Simulation summary

With AM05, we obtain for Pb2ZrTiO6 (R3m) (-2% uniaxial strain along [0001]) an orientationally averaged effective hole mass (harmonic average) of 0.577 m0.
With LDA, we obtain for ZrGeTe (#129) (ε_[001] = +2.4%, uniaxial) (remark: without LO-TO splitting) a highest-frequency Γ mode without LO–TO splitting of 237 cm⁻¹.
Calculations on Hf2SSe2Te (P3m1) with rSCAN yield a N(E) within ~0.2 eV of E_F of 0.280 states/eV per atom.
With PBEsol, we obtain for LaFeSi (P4/nmm) (at 15 GPa) a cell length a of 3.915 angstrom, a c-axis lattice parameter of 6.460 angstrom, a D_calc of 7.473 g/cm3, a mean nearest-neighbor separation of 2.466 angstrom, a minimum first-shell coordination distance d_min of Si of 2.242 angstrom and a maximum first-shell bond length around silicon of 2.242 angstrom. In the lab, LaFeSi (tetragonal layered 111-type, P4/nmm) at ambient pressure shows a = 4.11, c = 7.16 Å (powder X-ray diffraction).